First-principles data

DFT-PBE gives 2H-AlN (ε_biax = -0.8% in the (101̄0) plane) an average volume per atom of 10.6 Å³/atom. Measurements on unstrained AlN (P63mc) find a volume of 10.43 Å³/atom (diffraction). DFT-r2SCAN predicts that Na₅MnO₅ (C2/c, monoclinic) (FM ordering) has a net spin moment of 0.18 μB/atom. SevenNet-l3i5 (machine-learned potential) gives Hf4Sn2SiGeO16 (P-4m2) (-1.6% uniaxial strain along [110]) a strain energy Es of 1.163 meV atom⁻¹ and a uniaxial stress (tension positive) of -1.843 GPa. DFT (LDA) predicts that Ti8N5 (P-4m2) has a density of states N(E) averaged over approximately EF ± 0.4 eV of 0.572 states/eV per atom. PBE+D3(BJ) gives SiIn (Fm-3m) (remark: doubtful: it includes the strain energy of another functional's geometry) a ΔE (vs. I4̄m2 phase) of 15.73 meV atom⁻¹. DFT (LDA) gives Fe₂AlO₄ spinel a net spin moment of 1.29 μB/atom. DFT-PBEsol predicts that HfTa₃N₄ (P6̄m2, hexagonal) has a density of states N(E) averaged over approximately EF ± 0.2 eV of 0.194 states/eV per atom. AM05 gives Zn₃SeTe₂ (P3m1, trigonal) a calculated direct gap Eg,dir of 0.643 eV. DFT-r2SCAN gives cubic BN an average volume per atom of 5.9 Å³/atom. Experimentally, BN (F-43m) has a volume of 5.91 Å³/atom (diffraction). DFT-PBEsol predicts that Cs₂AuF₄ (I4/mmm, tetragonal) (ε_biax = +1.2% in the (001) plane) has a unit-cell parameter a of 4.741 Å, a lattice constant c of 13.68 Å, a density of 5.818 g/cm³, an average nearest-neighbor distance of 2.390 Å, a shortest Au nearest-neighbour distance of 2.053 Å and a d_max from Au to its first coordination shell of 2.371 Å. GFN1-xTB (tight binding) predicts that SiGe7 (Pmm2) (+2.25% shear strain between [100] and [010]) (remark: doubtful: the gap is so narrow that the bands may be crossed or inverted) has a calculated direct gap Eg,dir of 0.041 eV. DFT (LDA) predicts that ZrGe2SiO8 (C2/m) has a Zr-site bond length averaged over the 6 nearest neighbours of 2.054 Å. DFT-PBEsol gives NaEuHfWO₆ (F4̄3m, cubic) a heat of formation of -2.74 eV per atom. DFT-PBE predicts that Ta₂Co (I4/mcm, tetragonal) (remark: doubtful: it includes the strain energy of another functional's geometry) has a heat of formation of -0.23 eV per atom. RPBE gives ordered Ta₀.₅Nb₀.₅C (R3̄m, rhombohedral) a density of states N(E) averaged over approximately EF ± 0.2 eV of 0.349 states/eV per atom and an average band velocity magnitude at EF of 7.313 10⁵ m/s. DFT-PBEsol predicts that GaBPAs (P3m1, trigonal) (ε_biax = -2.4% in the (0001) plane) has an average volume per atom of 16.0 Å³/atom. SCAN predicts that TiSnS₄ (P3m1, trigonal) has a calculated direct gap Eg,dir of 0.844 eV. DFT-PBE predicts that Cd₆Se₅Te (R3, rhombohedral) has a calculated direct gap Eg,dir of 0.601 eV. PET-MAD-S 1.6 (machine-learned potential) gives TiSiC₂ (P6₃mc, hexagonal) (ε_biax = -2% in the (0001) plane) a strain energy Es of 10.41 meV atom⁻¹ and a direction-averaged in-plane stress σip (positive for tension) of -7.127 GPa. DFT-PBEsol gives ThPtPb (P6̄2m, hexagonal) a heat of formation of -0.75 eV per atom. DFT-PBEsol predicts that Hg2SSe (P4/mmm) has a lowest q = 0 optical phonon frequency ν_opt (minus sign if imaginary) of 38.15 1/cm. DFT-PBEsol gives TaTiCo₆ (P6̄m2, hexagonal) (same cell size and shape as TaVCo₆) a density of states N(E) averaged over approximately EF ± 0.2 eV of 1.145 states/eV per atom. DFT-PBEsol predicts that paraelectric LiNbO3 (R-3c) (-1% biaxial strain in the (11-20) plane) has a perpendicular strain ε⊥ along the (112̄0) normal of 0.616 %. DFT-PBE predicts that Pd3Bi2Se2 (C2/m) has a calculated band gap Eg of 0.00 eV. Experiment gives Pd3Bi2Se2 (C2/m) a band gap of 0 eV (a metal, no gap).